Q: What does DFT (PBEsol) give for Pt5Ag3 (Amm2) (-0.5% biaxial strain in the (001) plane)?
A: The volume is 15.4 Å^3/atom.

Task: estimate the DFT (r2SCAN) result for Pd₁₀MoV (C2/m).
Answer: volume 14.9 Å^3/atom

Task: estimate the DFT (r2SCAN) result for InPd₂Pt (P4/mmm).
Answer: volume 16.1 Å^3/atom

Experiment gives unstrained TiPd (Pm-3m) a volume of 16.08 Å³/atom (diffraction).
Q: What does MACE-MPA-0 (machine-learned potential) give for B19 TiPd (Pmma) (-0.5% uniaxial strain along [001])?
A: The volume is 15.6 Å^3/atom.

Q: What does PET-OMAD-S (machine-learned potential) give for Hg₃Mg₂S₂Te₃ (Imm2) (pressurized to 6 GPa)?
A: The volume is 21.9 Å^3/atom.

Q: What does DFT (PBEsol) give for Zn₄CdMgO₆ (P3) ((0001)-plane biaxial strain: +1.5%)?
A: The volume is 12.6 Å^3/atom.

Task: estimate the DFT (PBEsol) result for Co₃Nb (I4/mmm) (pressurized to 1.5 GPa).
Answer: volume 11.6 Å^3/atom

Task: estimate the LDA+SOC result for Pd₂Pt₅Cd (I4/mmm).
Answer: volume 14.9 Å^3/atom

Task: estimate the DFT (PBEsol) result for AlTi₅ZrAs₂ (Amm2).
Answer: volume 16.7 Å^3/atom

Q: What does HSEsol give for NiRh₅ (Cmmm)?
A: The volume is 12.8 Å^3/atom.

Q: What does N12 give for Au₃Ag₂MgSc (C2)?
A: The volume is 18.2 Å^3/atom.

When FeSi2 (P4/mmm) is measured, the volume is 12.47 Å³/atom (diffraction).
Q: What does TM give for FeSi₂ (I4/mmm)?
A: The volume is 11.4 Å^3/atom.

Q: What does hybrid DFT (HSE06) give for LaNi2S4 (I41/a)?
A: The volume is 19.4 Å^3/atom.

Q: What does PET-MAD-S 1.6 (machine-learned potential) give for HgZnMg₂Te₄ (Amm2)?
A: The volume is 32.8 Å^3/atom.

Task: estimate the hybrid DFT (HSE06) result for SrY2Te4 (P2/m).
Answer: volume 36.9 Å^3/atom

In experiments on unstrained ErKO2 (R-3m), the volume is 15.78 Å³/atom (diffraction).
Task: estimate the PET-OMat-S (machine-learned potential) result for ErKO₂ (R3̄m) (+0.8% uniaxial strain parallel to [0001]).
Answer: volume 16.1 Å^3/atom